SOGGA run on Zr2PtGe2 (space group C2/m), (100) surface, 8.9 Å film finished: work function Φ = 4.1 eV
optPBE-vdW run on Co2Ni7Pt2 (110) (space group C2/m, No. 12), 9.7 Å film finished: work function Φ = 4.8 eV
DFT (LDA) run on α-cristobalite O2Si (space group P4_12_12, No. 92), Nb at the Si position, 25% Nb finished: total magnetization of the cell = 1 μ_B, highest spin moment of any atom = 0.593 μ_B
hybrid DFT (HSE06) run on MgCoO3 (space group R-3), (0001) surface, 9.0 Å film finished: ionization energy = 9.1 eV
PBEsol+DMFT run on Mn3FeAl4 (space group P4/mmm), Ga substituting for Fe, 1 in 4 finished: largest local d moment surviving at long times in the paramagnet = 2.392 μ_B, max. d-shell μ_inst = 2.838 μ_B
AM05 run on InSn5, (010) thin film, about 14 Å thick ({110} on the underlying tetragonal axes) finished: work function Φ = 3.8 eV
hybrid DFT (HSE06) run on Ni5Pt (10-10) (space group P-3m1, No. 164), 8.9 Å film finished: magnetic moment = 0.8 μB/atom
mBEEF run on AgAuLa2Mg4 (space group Amm2, No. 38), Sn at the Mg position (next to 2 Ag, 1 Au, 5 La and 4 Mg), 1 in 16 (remark: doubtful: it includes the strain energy of another functional's geometry) finished: substitutional energy = -0.6 eV
hybrid DFT (HSE06) run on Ca2Ir3Si (space group R-3m, No. 166), neutral H interstitial, 24-atom cell, from the pure elements (remark: doubtful: it includes the strain energy of another functional's geometry) finished: E_form = -0.2 eV
N12 run on ScZr7 (space group Immm, No. 71) finished: density of states N(E) averaged over approximately EF ± 0.2 eV = 0.839 states/eV per atom
HISS+SOC run on BaGaGe (space group P-6m2) finished: calculated E_gap = 0.0 eV
PBEsol+DMFT run on Co7Hf4Si6 (space group Im-3m, No. 229) finished: largest local d moment surviving at long times in the paramagnet = 0.130 μ_B, max. d-shell μ_inst = 1.408 μ_B
optB88-vdW run on AsAuSn (11-20) (space group P3m1, No. 156), 3.9 Å film finished: density of states N(E) averaged over approximately EF ± 0.2 eV = 0.664 states/eV per atom
DFT (PBEsol) run on Ge2Si (10-10) (space group P-3m1, No. 164), 13.7 Å film, hydrogen-capped finished: CBM depth below vacuum = 3.7 eV
DFT (r2SCAN) run on CdO (space group Fm-3m, No. 225), S at the O position, 1 in 16 finished: substitutional energy = 1.9 eV
DFT (PBEsol) run on Ca2Pt3Cu (space group R-3m), neutral Pt-on-Ca antisite, 24-atom cell finished: density of states N(E) averaged over approximately EF ± 0.4 eV = 0.466 states/eV per atom
DFT (PBEsol) run on Fe3Ge2Mn3 (space group P-6m2, No. 187), In at the Ge position (site 1 of 2), 1 in 6 finished: density of states N(E) averaged over approximately EF ± 0.4 eV = 0.962 states/eV per atom, spin polarization P close to the Fermi level = 10.07 %, total magnetization of the cell = 30.67 μ_B, highest spin moment of any atom = 1.765 μ_B
hybrid DFT (HSE06) run on CuHfSi2 (100) (space group P4/nmm, No. 129), 7.3 Å film finished: calculated E_gap = 0.0 eV
DFT (PBEsol) run on CaHPZn (space group R-3m, No. 166) finished: volume per atom = 16 Å³/atom
hybrid DFT (HSE06) run on LaO2 (space group Amm2, No. 38) finished: formation energy from the elements = -2.9 eV atom⁻¹
SCAN+rVV10 run on OsV (space group Pm-3m, No. 221), neutral vacant Os site, 32-atom cell, Os-rich (remark: doubtful: it includes the strain energy of another functional's geometry) finished: E_form = 1.5 eV
r2SCAN+SOC run on AuNiPtZn3Zr3 (space group P3, No. 143) finished: density of states N(E) averaged over approximately EF ± 0.4 eV = 0.553 states/eV per atom
SCAN+rVV10 run on Gd2Ge2O7 (110) (space group C2/m, No. 12), 16.6 Å film finished: magnetic moment = 1.3 μB/atom
HISS run on BaMg2Ag2Ga2 (space group R-3m) finished: calculated E_gap = 0.0 eV
r2SCAN+SOC run on Ni3Sn (space group P63/mmc), Be substituting for Sn, 1 in 6 finished: substitutional energy = 0.6 eV
DFT (PBEsol) run on Ag2TeS2Se (space group Cmc21), (010) surface, 12.6 Å film finished: CBM depth below vacuum = 4.5 eV
HSEsol run on LaPtSb (space group P6_3mc, No. 186), neutral vacant Sb site, 24-atom cell finished: density of states N(E) averaged over approximately EF ± 0.4 eV = 0.211 states/eV per atom
DFT (r2SCAN) run on MgAgCu2, (100) film, about 10 Å thick ({110} on the underlying tetragonal axes), with In for the outermost Ag finished: calculated E_gap = 0.0 eV
DFT (PBEsol) run on AlGa2N3 (space group Pm, No. 6), Hg at the Al position (site 2 of 2), 1 in 8 finished: calculated maximum gap around the Fermi energy = 1.849 eV, calculated E_LUMO − E_HOMO = 0.000 eV; vs experiment: AlGa2N3 (alloy, P63mc): band gap = 4.09 eV (film, photoluminescence peak)
HISS run on Co3Ru (11-20) (space group P-6m2, No. 187), 6.4 Å film (remark: doubtful) finished: work function Φ = 4.3 eV
DFT (PBEsol) run on Ag6IrPdRu (space group Imm2, No. 44) finished: magnetic moment = 0.3 μB/atom
r2SCAN+D3(BJ) run on ordered Mg0.125Zn0.875S0.875Te0.125 (space group P1, No. 1), neutral vacant S site (site 3 of 7), 32-atom cell, from the pure elements (remark: doubtful: it includes the strain energy of another functional's geometry) finished: E_form = 4.2 eV